## RbIn2ClBr2 (I4/mmm)
HSE06 hybrid DFT results
remark: without LO-TO splitting
highest Γ-point phonon frequency: 106 cm⁻¹

## Ca₂SeTe (P6̄m2)
PBE0+SOC results
remark: without LO-TO splitting
highest Γ-point phonon frequency: 217 cm⁻¹

## Cd5HgSe4Te2 (P3m1)
MACE-MPA-0+D3(BJ) (machine-learned potential) results
remark: without LO-TO splitting
highest Γ-point phonon frequency: 182 cm⁻¹

## NaKCsAs (P3̄m1), in the unit cell of CsKNaP
HSE06 hybrid DFT results
remark: without LO-TO splitting
highest Γ-point phonon frequency: 182 cm⁻¹

## CdLiAs (P6₃mc)
PET-OMAD-S (machine-learned potential) results
remark: without LO-TO splitting
highest Γ-point phonon frequency: 270 cm⁻¹

## TlAsTe₂ (R3m)
DFT-LDA results
remark: without LO-TO splitting
highest Γ-point phonon frequency: 176 cm⁻¹

## Sc2Se (P4/nmm)
GGA-PBEsol results
remark: without LO-TO splitting
highest Γ-point phonon frequency: 244 cm⁻¹

## thortveitite (scandium disilicate), P = 3 GPa
GGA-PBEsol results
remark: without LO-TO splitting
highest Γ-point phonon frequency: 1151 cm⁻¹

## MgZr₂ (I4/mmm), in the unit cell of Zr₂Cd
GGA-PBEsol results
remark: without LO-TO splitting
highest Γ-point phonon frequency: 250 cm⁻¹

## InPd₃Ca₂ (R3̄m)
HSE06 hybrid DFT results
remark: without LO-TO splitting
highest Γ-point phonon frequency: 231 cm⁻¹

## A15 V3Ir (Pm-3n), +3% uniaxial strain along [001]
SevenNet-0 (machine-learned potential) results
remark: without LO-TO splitting
highest Γ-point phonon frequency: 193 cm⁻¹

## CdPbSrO₂Br₂ (Cm)
r2SCAN meta-GGA results
remark: without LO-TO splitting
highest Γ-point phonon frequency: 512 cm⁻¹

## GaB₃N₃As (P3m1)
HSE12s results
remark: without LO-TO splitting
highest Γ-point phonon frequency: 1149 cm⁻¹

## SnSiO₄ (P2/c)
r2SCAN meta-GGA results
remark: without LO-TO splitting
highest Γ-point phonon frequency: 857 cm⁻¹

## Ni₂HfSi₃ (P4̄m2)
HSE06 hybrid DFT results
remark: without LO-TO splitting
highest Γ-point phonon frequency: 376 cm⁻¹

## trifluorosilane (Cmc2₁), P = 1.5 GPa
SevenNet-0+D3(BJ) (machine-learned potential) results
remark: without LO-TO splitting
highest Γ-point phonon frequency: 2449 cm⁻¹

## Al₃BN₄ (P4̄3m), P = 3 GPa
r²SCAN+D4 results
remark: without LO-TO splitting
highest Γ-point phonon frequency: 801 cm⁻¹

## MnRhTe (F-43m)
DFT-LDA results
remark: without LO-TO splitting
highest Γ-point phonon frequency: 215 cm⁻¹

## Al₆Pt₄NbTa (I4/mmm)
GGA-PBEsol results
remark: without LO-TO splitting
highest Γ-point phonon frequency: 344 cm⁻¹

## copper metasilicate (Pmma), uniaxial strain ∥ [010]: +3%
HSE06+D3(BJ) results
remark: not the ground state; without LO-TO splitting
highest Γ-point phonon frequency: 1119 cm⁻¹

## 2H-tungsten diselenide (P6₃/mmc), under +1.2% shear between [112̄0] and [11̄00]
GFN1-xTB (tight binding) results
remark: without LO-TO splitting
highest Γ-point phonon frequency: 311 cm⁻¹
lab value: unstrained WSe2 (P63/mmc): highest zone-centre phonon 310 cm⁻¹ (resonant Raman scattering)

## Rh₂LaSi₂N (I4/mmm)
PET-OMAD-S (machine-learned potential) results
remark: without LO-TO splitting
highest Γ-point phonon frequency: 986 cm⁻¹

## B₅N₄Sb (Imm2), in the unit cell of B₅N₄As
r2SCAN meta-GGA results
remark: without LO-TO splitting
highest Γ-point phonon frequency: 1170 cm⁻¹

## tin dioxide (I4̄)
GGA-PBEsol results
remark: without LO-TO splitting
highest Γ-point phonon frequency: 802 cm⁻¹
lab value: SnO2 (rutile, P42/mnm): highest zone-centre phonon 782 cm⁻¹ (single crystal, B2g)

## GaIn₃AsSb₃ (R3m)
r2SCAN meta-GGA results
remark: without LO-TO splitting
highest Γ-point phonon frequency: 211 cm⁻¹

## InLiRbCsH₆ (P3m1), -0.8% (0001) biaxial strain
GGA-PBEsol results
remark: without LO-TO splitting
highest Γ-point phonon frequency: 1333 cm⁻¹

## Cd2Sn2AsP3 (C2)
PET-MAD-S 1.6 (machine-learned potential) results
remark: without LO-TO splitting
highest Γ-point phonon frequency: 326 cm⁻¹

## KInO2 (P-3m1)
PET-MAD-S 1.6 (machine-learned potential) results
remark: without LO-TO splitting
highest Γ-point phonon frequency: 485 cm⁻¹

## WNiSe₄ (P2/c)
GGA-PBEsol results
remark: without LO-TO splitting
highest Γ-point phonon frequency: 264 cm⁻¹

## Li2TlAsS4 (I-42m)
GGA-PBEsol results
remark: without LO-TO splitting
highest Γ-point phonon frequency: 393 cm⁻¹

## InTaMg₂ (P4/mmm)
HSE06 hybrid DFT results
remark: without LO-TO splitting
highest Γ-point phonon frequency: 303 cm⁻¹

## Nb2Ta3 (C2/m)
HSE06 hybrid DFT results
remark: without LO-TO splitting
highest Γ-point phonon frequency: 178 cm⁻¹